FePd6Au in I41/amd, #141 | r2SCAN | compression modulus: 181 GPa
Hf2Ni3Si4 in Cmce, #64 | r2SCAN | compression modulus: 192 GPa
pseudobrookite iron(III) titanate | r²SCAN+U | compression modulus: 189 GPa
Zn2V4O9 in P-1, #2 | r²SCAN+U | compression modulus: 203 GPa
TiMnCo4Ge2 in P4/mmm, #123 | r2SCAN | compression modulus: 203 GPa
dimanganese silicate olivine | r²SCAN+U | compression modulus: 129 GPa [observed: bulk modulus = 127.88 GPa (olivine, single crystal, 298 K, isothermal, Hill average of single-crystal constants, resonance)]
CsBa3PbBi in Pmc21, #26 | r²SCAN+rVV10 | compression modulus: 17 GPa
ordered NiSb0.25As0.75 in P21/m, #11 | r2SCAN | compression modulus: 140 GPa
Ti5CN4 in I4/m | r2SCAN | compression modulus: 289 GPa
Cu2O(SO4) in Fddd | r²SCAN+U | compression modulus: 112 GPa
PtTi4N3 in R-3m | r2SCAN | compression modulus: 253 GPa
Mo3S4 in R-3, #148 | r²SCAN+rVV10 | compression modulus: 77 GPa
TiCr2Ga in Fm-3m | PBEsol | compression modulus: 147 GPa
La2PtAs2 in P63/mmc, #194 | r2SCAN | compression modulus: 91 GPa
K5Sr4Ta5Tc4O27 in P4/mmm | r2SCAN | compression modulus: 187 GPa
BiRuO3F in Cc, #9 | r2SCAN | compression modulus: 88 GPa
Sc2O2Se in P-3m1 | r²SCAN+rVV10 | compression modulus: 141 GPa
SmNi3Al4O12 in Im-3, #204 | r2SCAN | compression modulus: 236 GPa
KFe3Mo2O11 in P321, #150 | r²SCAN+U | compression modulus: 39 GPa
delafossite copper(I) gallium oxide in R-3m, #166 | r²SCAN+U+rVV10 | compression modulus: 176 GPa [observed: bulk modulus = 202 GPa (delafossite, powder)]
ZnInMoO4 in Imma, #74 | r²SCAN+U | compression modulus: 169 GPa
BiGaO3 in Pm-3m | r2SCAN | compression modulus: 199 GPa
cupric chromite (CuCr2O4) in I41/amd, #141 | r²SCAN+U | compression modulus: 188 GPa [observed: bulk modulus = 152 GPa (powder, 300 K, diamond-cell X-ray diffraction in helium)]
NbFeSi in Pnma, #62 | PBEsol | compression modulus: 236 GPa